Q: What does PET-MAD-S 1.6 (machine-learned potential) give for Sc<sub>5</sub>SnBi<sub>4</sub>(110) surface (space group I4/m) (6.6 Å thick layer)?
A: The surface energy γ is 0.84 J m⁻².

Task: estimate the r2SCAN meta-GGA result for a Zn<sub>Ga</sub> center in Ag<sub>2</sub>GaGeTe<sub>4</sub> (space group I-4) (substituted fraction x = 1/4).
Answer: density of electronic states g(E) within roughly 0.4 eV on either side of the Fermi level 0.306 states/eV per atom

Q: What does PET-OMAD-S (machine-learned potential) give for Sc<sub>2</sub>ZrAlC (space group P4/mmm)?
A: The c<sub>44</sub> is 76.22 GPa, the Poisson's ratio ν<sub>H</sub> in the Hill approximation is 0.187, the isotropic aggregate V<sub>P</sub> is 7.389 km s⁻¹, the transverse sound velocity v<sub>t</sub> of the polycrystalline aggregate is 4.585 km s⁻¹ and the Θ<sub>D</sub> (elastic) is 576.5 K.

Q: What does PET-MAD-S 1.6 (machine-learned potential) give for La<sub>3</sub>IrPt<sub>2</sub> (space group C2/m) (remark: without LO-TO splitting)?
A: The maximum zone-center phonon frequency (no LO-TO splitting) is 147 cm⁻¹.

Task: estimate the DFT (PBEsol) result for a neutral C<sub>Cr</sub> center (site 2 of 2) in MoCrC<sub>2</sub> (space group P-3m1) (32-atom supercell, elemental reference states).
Answer: formation energy 6.47 eV

Q: What does r2SCAN meta-GGA give for the (010) surface of monoclinic ScOF (space group P21/c) (7.7 Å film)?
A: The surface energy γ is 2.22 J m⁻².

Q: What does HSE06 hybrid DFT give for ScHfGe<sub>4</sub>(010) surface (space group Amm2) (11.4 Å thick layer)?
A: The density of electronic states g(E) within roughly 0.2 eV on either side of the Fermi level is 0.379 states/eV per atom.

Q: What does r2SCAN meta-GGA give for Ru4Ir5Co3 (space group P3m1)?
A: The density of electronic states g(E) within roughly 0.4 eV on either side of the Fermi level is 0.963 states/eV per atom, the spin polarization around the Fermi energy is -0.64 % and the largest local spin magnetic moment μ<sub>spin</sub> is 1.882 μ_B.

Q: What does PET-OMat-S (machine-learned potential) give for CuAg<sub>3</sub>Hf<sub>2</sub>P<sub>4</sub> (space group Cm)?
A: The V/N is 18.0 A^3/atom.

Q: What does DFT (PBEsol) give for SmNi₃Ge₃ (space group No. 139)?
A: The unit-cell parameter a is 4.110 angstrom and the lattice parameter c is 24.91 angstrom.
Experiment gives SmNi3Ge3 (I4/mmm) a = 4.066, c = 25.137 Å (diffraction).

Task: estimate the DFT (PBEsol) result for a neutral V<sub>La</sub> center in LaRu<sub>2</sub>GeSi (space group I4mm) (25 atoms per supercell).
Answer: density of electronic states g(E) within roughly 0.4 eV on either side of the Fermi level 0.539 states/eV per atom

Q: What does r2SCAN+SOC give for a neutral V<sub>Ag</sub> center (next to 8 Ag, 1 Mg and 3 Y) in MgYAg<sub>6</sub> (space group C2/m) (32-atom supercell, elemental reference states) (remark: doubtful: it includes the strain energy of another functional's geometry)?
A: The formation energy is 0.75 eV.

Q: What does HSE06 hybrid DFT give for Bf-titanium monoboride(100) surface (4.9 Å thick layer)?
A: The density of electronic states g(E) within roughly 0.2 eV on either side of the Fermi level is 0.524 states/eV per atom.

Task: estimate the r2SCAN meta-GGA result for CuFeCl3Br (space group P1).
Answer: largest local spin magnetic moment μ<sub>spin</sub> 3.779 μ_B

Q: What does r2SCAN+rVV10 give for ordered Zr<sub>0.25</sub>Ti<sub>0.75</sub>Se<sub>2</sub> (space group R-3m)?
A: The calculated E<sub>g</sub> is 0.00 eV.

Q: What does r2SCAN+D3(BJ) give for a (010)-oriented surface of HfO<sub>2</sub> (hafnium dioxide) (space group Pbcn) (11.4 Å thick layer)?
A: The conduction band minimum below the vacuum level is 2.56 eV.
In experiments on HfO2 (phase not stated), the electron affinity is 2.7 eV.

Q: What does rVV10 give for a neutral Ga vacancy (next to 4 As) in In2Ga2As3Sb (space group Pmm2) (32-atom cell, from the pure elements) (remark: doubtful: it includes the strain energy of another functional's geometry)?
A: The formation energy is 1.81 eV.

Task: estimate the GAM result for Ta<sub>6</sub>VFe(100) surface (space group I4/mmm) (4.5 Å thick layer) (remark: doubtful: it includes the strain energy of another functional's geometry).
Answer: surface energy γ 3.06 J m⁻²

Q: What does HISS give for La<sub>3</sub>Pt<sub>3</sub>Ge(010) surface (space group P-1) (10.9 Å thick layer)?
A: The workfunction is 2.63 eV.

Q: What does MVS give for a neutral Te<sub>Ta</sub> center (6-fold site) in TaWS<sub>3</sub>Te (space group P1) (24 atoms per supercell)?
A: The density of electronic states g(E) within roughly 0.4 eV on either side of the Fermi level is 0.341 states/eV per atom.

Q: What does r2SCAN meta-GGA give for a neutral V<sub>Mn</sub> center in Cs<sub>2</sub>TlMnCl<sub>6</sub> (space group Fm-3m) (40 atoms per supercell)?
A: The density of electronic states g(E) within roughly 0.4 eV on either side of the Fermi level is 0.028 states/eV per atom, the spin polarization around the Fermi energy is 57.68 %, the total magnetization of the cell is 15 μ_B and the largest local spin magnetic moment μ<sub>spin</sub> is 4.410 μ_B.

Q: What does r2SCAN meta-GGA give for a neutral V<sub>As</sub> center (site 3 of 3) in In<sub>5</sub>Ga<sub>3</sub>As<sub>3</sub>Sb<sub>5</sub> (space group Cm) (32 atoms per supercell)?
A: The mean radial displacement of the defect's first coordination shell (positive outward) is -0.568 angstrom and the largest displacement magnitude among host-lattice atoms is 2.627 angstrom.

Task: estimate the HSE06 hybrid DFT result for CaMgS<sub>2</sub>O<sub>8</sub> (space group P-3m1).
Answer: calculated widest gap in the density of states around E<sub>F</sub> 7.812 eV and calculated HOMO-LUMO gap 7.812 eV

Q: What does HSE06 hybrid DFT give for HfNb<sub>11</sub>(010) surface (space group Cmmm) (13.9 Å thick layer)?
A: The density of electronic states g(E) within roughly 0.2 eV on either side of the Fermi level is 1.039 states/eV per atom.

Task: estimate the r2SCAN meta-GGA result for a neutral V<sub>Sc</sub> center in Sc<sub>6</sub>AlN<sub>7</sub> (space group R-3) (28 atoms per supercell).
Answer: mean radial displacement of the defect's first coordination shell (positive outward) 0.142 angstrom and largest displacement magnitude among host-lattice atoms 0.212 angstrom

Task: estimate the HSE06 hybrid DFT result for Ag<sub>2</sub>SnSe<sub>2</sub>Te(010) surface (space group Cmc2<sub>1</sub>) (3.8 Å thick layer).
Answer: calculated smallest direct gap 1.757 eV

Task: estimate the r2SCAN+SOC result for Pb<sub>6</sub>S<sub>5</sub>Te(010) surface (space group C2/m) (12.8 Å thick layer) (remark: doubtful: it includes the strain energy of another functional's geometry).
Answer: surface energy γ 0.26 J m⁻²

Task: estimate the N12 result for Cu<sub>2</sub>CrSnS<sub>4</sub> (space group P-42m).
Answer: magnetic moment 0.48 μB per atom

Task: estimate the HSE03 result for YSc<sub>3</sub>Zn<sub>8</sub> (space group P3m1).
Answer: density of electronic states g(E) within roughly 0.4 eV on either side of the Fermi level 0.614 states/eV per atom

Task: estimate the DFT-LDA result for RuNi<sub>4</sub>(110) surface (space group I4/m) (11.9 Å thick layer) (remark: doubtful: it includes the strain energy of another functional's geometry).
Answer: surface energy γ 3.25 J m⁻²

Task: estimate the HSE06 hybrid DFT result for CrRh3 (space group Pm-3m) (remark: doubtful).
Answer: density of electronic states g(E) within roughly 0.2 eV on either side of the Fermi level 0.659 states/eV per atom, spin polarization around the Fermi energy 14.11 % and largest local spin magnetic moment μ<sub>spin</sub> 3.291 μ_B

Q: What does HSE06 hybrid DFT give for a W<sub>Al</sub> center (11-fold site) in Pt<sub>2</sub>Al<sub>3</sub> (space group P-3m1) (substituted fraction x = 1/27)?
A: The density of electronic states g(E) within roughly 0.4 eV on either side of the Fermi level is 0.177 states/eV per atom.